When B2 Be1 Na2 O5 (C2/c, No. 15) is calculated with r2SCAN, the modulus of elasticity in shear is 34 GPa and the Young's modulus is 86 GPa.

When B2 O6 Si1 Sr1 (Ama2, No. 40) is calculated with PBE, the formation energy from the elements is -2.7 eV/atom.

When FeWCl5 (C2/m) (element: W) is calculated with PBEsol+U+V, the mean Hubbard parameter U from linear-response calculations is 3.10 eV, the average metal–ligand intersite Hubbard V from linear response is 0.23 eV and the d-projected weight at the valence-band maximum (VBM) within PBEsol+U+V is 59 %.

When CeFeO3 (Pnma) is calculated with r2SCAN, the formation energy from the elements is -2.8 eV/atom.

When CrVO4-type vanadium(III) phosphate is calculated with r2SCAN+rVV10, the density is 3.83 g/cm3, the decomposition energy ΔE_d (compound minus competing phases) is -65 meV per atom and the E_coh is 5.91 eV/atom.

We ran r2SCAN on Ba2 La2 O9 Th2 (C2/m, No. 12) and found that its formation energy from the elements is -3.6 eV/atom.

We ran PBE on silicon carbide (Pbca, No. 61) and found that its net magnetization is 0.0 μB/atom.

We ran PBE on Ba2BiO (I4/mcm) and found that its decomposition energy ΔE_d (compound minus competing phases) is -69 meV per atom.

We ran r2SCAN on LiIrTe4 (P21/c) and found that its atomic volume is 25 Å³ per atom.

We ran r2SCAN on Ta2CH2 (P-3m1, No. 164) and found that its formation energy from the elements is -0.4 eV/atom.

When molybdenum mononitride (P-6m2, No. 187) (no spin) is calculated with r2SCAN, the modulus of elasticity in shear is 220 GPa and the Young's modulus is 550 GPa. When MoN (P63mc) is measured, the shear modulus is 190 GPa (ultrasonic sound velocities).

We ran r2SCAN+U+rVV10 on F8 Fe1 Ti1 (Cmmm, No. 65) and found that its density is 3.46 g/cm3.